formula, symmetry, case, method, remark, result, measured
Lu2Se3, "R-3c, #167", same cell size and shape as Lu2S3, HSE06@PBE, -, calculated smallest direct gap 2.817 eV, -
C15 HfNi2, Fd-3m, -, GGA-PBEsol, -, density 12.32 g/cm³; mean distance to the nearest neighbour 2.555 Å; lattice constant a 6.833 Å; mean distance from the Ni site to its 6 nearest neighbours 2.416 Å, a = 6.906 Å (diffraction)
ordered Ga0.2Al0.8As, "R3m, #160", ε_biax = -0.5% in the (11-20) plane, PET-OMat-S (machine-learned potential), -, "energy relative to the unstrained cell 0.493 meV/atom; mean in-plane stress, positive in tension -0.691 GPa", -
L12 MnNi3, "Pm-3m, #221", -, GGA-PBEsol, -, bulk modulus 207 GPa, -
NaLaZr2O6, "Pmma, #51", "Pmma-type order, 67% pairs of dissimilar atoms", r²SCAN, -, volume 13.6 Å³/atom, -
BiSBr, -, "2D sheet, biaxial strain ε_∥ = +0.75%", GGA-PBE, -, "energy relative to the unstrained cell 0.793 meV/atom; mean in-plane stress, positive in tension 0.430 N/m", -
HfSiC2, P3m1, -, r²SCAN, -, calculated band gap 0.97 eV, -
CdMn3Se4, "P3m1, #156", ε_biax = +1.6% in the (0001) plane, r²SCAN, -, largest spin moment on one atom 4.497 μB, -
Sc4AlBN6, "P3m1, #156", same cell size and shape as Ga4AlBN6, r²SCAN, -, calculated smallest direct gap 2.721 eV, -
Mo3P, "I-42m, #121", uniaxial strain ε = +1.6% along [100], SCAN, -, density of states within about 0.4 eV of the Fermi level 0.648 states/eV per atom, -
beta-Si3N4, "P63/m, #176", relaxed from P63, MACE-MPA-0 (machine-learned potential), -, volume 10.6 Å³/atom, "volume = 10.40 Å³/atom (295 K, diffraction)"
Zr10CrSb5, "I422, #97", uniaxial strain ε = +1% along [110], GGA-PBEsol, -, volume 21.1 Å³/atom, -
ordered Ba0.5Sr0.5TiO3, "P4/mmm, #123", "+3% biaxial strain in (001), no Poisson relaxation", DFT-LDA, -, calculated smallest direct gap 1.731 eV, "Ba0.5Sr0.5TiO3 (alloy, Pm-3m): smallest direct gap = 3.96 eV (film, optical transmittance)"
alpha-Ge3N4, -, -, PET-OMat-S (machine-learned potential), -, lowest optical phonon at the zone centre (negative if imaginary) 108.8 cm⁻¹, -
RbLiTe2, P63/mmc, at 1.5 GPa, rSCAN, doubtful: so small a gap may close between the k-points, calculated band gap 0.05 eV, -
Sr2PdZnSi6, Cm, at 10 GPa, revPBE, -, density of states within about 0.2 eV of the Fermi level 0.223 states/eV per atom, -